1. LiH2N (Pccn): MACE-MPA-0+D3(BJ) (machine-learned potential) formation energy -0.64 eV per atom; vs observed: LiH2N (I-4): formation enthalpy -43.5 kcal/mol (298 K)
2. Ge2SSe, sheet: HSE06@PBE calculated band gap 1.92 eV
3. monoclinic AlY₃O₆ (Cm, No. 8): MACE-MPA-0 (machine-learned potential) bulk modulus 115 GPa
4. monoclinic GaIn₂N₃ (Cm, No. 8): PBE volume 14.7 Å³ per atom
5. monoclinic W₃NbS₄Se₄ (Pm, No. 6), ε_[010] = +1.5%, uniaxial: r2SCAN+D3(BJ) longest distance from Nb to its first shell of neighbours 2.584 Å, mean transverse strain -0.286 %
6. cubic rubidium bromide (RbBr) (Pm-3m, No. 221), shear strain of +6.75% between the [001] and [110] directions: LDA energy relative to the unstrained cell 5.119 meV/atom, shear stress 0.790 GPa
7. beta-magnesium dichloride (P-3m1, No. 164), biaxially strained by +1% in the (0001) plane: rVV10 lowest optical phonon at the zone centre (negative if imaginary) 153.0 cm⁻¹
8. Sc2InAlN4 (C2/m): PBE static dielectric constant 49.0
9. tetragonal ordered Sn₀.₂Si₀.₈C (I-4, No. 82): PBE hole mass (harmonic mean over directions) 0.493 m_e
10. orthorhombic ordered Hf₀.₅Ti₀.₅O₂ (Pmc2₁, No. 26), ε_biax = +1.5% in the (100) plane, all other strains zero: PBEsol static dielectric constant 20.3; vs observed: unstrained Hf0.5Ti0.5O2 (Pbcn): static permittivity 33.3 (ceramic, quenched (high) form)
11. monoclinic MnTh₂N₃ (C2/m, No. 12): LDA magnetic moment 0.00 μB per atom
12. B20 RuGe (P2₁3, No. 198), ε_biax = +2% in the (111) plane, all other strains zero: SevenNet-0 (machine-learned potential) energy relative to the unstrained cell 10.54 meV/atom, mean in-plane stress, positive in tension 5.820 GPa
13. rhombohedral CdBe₃S₂Se₂ (R3m, No. 160): PET-OMat-S (machine-learned potential) lowest optical phonon at the zone centre (negative if imaginary) 42.02 cm⁻¹
14. monoclinic Al₂Ga₂PSb₃ (Pm, No. 6), biaxially strained by +0.75% in the (001) plane: MACE-MPA-0+D3(BJ) (machine-learned potential) volume 26.7 Å³ per atom
15. TiGePTe₂, two-dimensional crystal, both in-plane lattice constants changed by +1%: PBEsol mean distance to the nearest neighbour 2.653 Å, height between the outermost atoms 6.782 Å, shortest distance from Ge to its first shell of neighbours 2.700 Å, longest distance from Ge to its first shell of neighbours 2.805 Å
16. Cr2PCl (P4mm): rev-vdW-DF2 density 4.203 g/cm³, mean distance to the nearest neighbour 2.336 Å, lattice constant a 3.425 Å, lattice constant c 5.739 Å, mean distance from the Cr site to its 4 nearest neighbours 2.336 Å
17. orthorhombic GeSi₂O₆ (C222, No. 21), biaxially strained by +2.4% in the (100) plane: PBEsol (remark: doubtful) hole mass (harmonic mean over directions) 2.675 m_e
18. WMoS3Se (Pm): PBE+D3(BJ) volume 18.0 Å³ per atom
19. rhombohedral SnMgSSe (R3m, No. 160): PBEsol volume 22.2 Å³ per atom
20. monoclinic Ga₃B₃N₅As (Cm, No. 8), ε_[100] = +2.4%, uniaxial: PBEsol volume 11.2 Å³ per atom
21. pyrophanite (MnTiO3) (R-3): PBEsol volume 10.6 Å³ per atom; vs observed: volume 10.89 Å³/atom (diffraction)
22. orthorhombic HFeSe₂ (Pnnm, No. 58), ε_biax = +4.5% in the (100) plane, all other strains zero: LDA magnetic moment 0.22 μB per atom
23. perovskite potassium trifluorozincate (Pm-3m, No. 221): PBEsol lattice constant a 4.058 Å, density 4.012 g/cm³, mean distance to the nearest neighbour 2.197 Å, shortest distance from F to its first shell of neighbours 2.029 Å, longest distance from F to its first shell of neighbours 2.029 Å; vs observed: a = 4.05 Å, density 4.02 g/cm³ (perovskite)
24. cubic SiCu₃ (Pm-3m, No. 221): LDA formation energy -0.10 eV per atom; vs observed: SiCu3 (phase not stated): formation enthalpy -13.6 kJ/mol
25. cubic AgTi (Pm-3m, No. 221): PBEsol density of states within about 0.2 eV of the Fermi level 0.931 states/eV per atom, mean Fermi velocity 2.854 10⁵ m/s, spin polarisation near the Fermi level -2.12 %, largest spin moment on one atom 0.701 μB
26. trigonal tellurium (P3₁21, No. 152), under an applied pressure of 1.5 GPa: PET-OMat-S+D3(BJ) (machine-learned potential) lowest optical phonon at the zone centre (negative if imaginary) 73.61 cm⁻¹
27. YAl3N4 (C2/m), on the lattice of YSc3N4: PBEsol calculated smallest direct gap 1.764 eV
28. rhombohedral NBT (NaBiTi₂O₆) (R3, No. 146): r2SCAN lattice constant a 5.462 Å, lattice constant c 13.64 Å, density 5.988 g/cm³, mean distance to the nearest neighbour 1.964 Å; vs observed: Na0.5Bi0.5TiO3 (alloy, rhombohedral perovskite, R3c): density 6.01 g/cm³ (ceramic, X-ray density, powder XRD Rietveld)
29. In6AlP5As2 (I4mm): PBEsol formation energy -0.06 eV per atom
30. AuZn3 (Pm-3m): PW91 volume 14.9 Å³ per atom; vs observed: AuZn3 (Pm-3n): volume 15.43 Å³/atom (diffraction)
31. monoclinic NbTaLi₂O₆ (C2/m, No. 12): r2SCAN+rVV10 (remark: doubtful) electron effective mass 1.67 electron masses
32. tetragonal InSc₂YN₄ (I4/mmm, No. 139), ε_[110] = -1.6%, uniaxial: SevenNet-0 (machine-learned potential) energy relative to the unstrained cell 2.567 meV/atom, uniaxial stress, positive in tension -4.002 GPa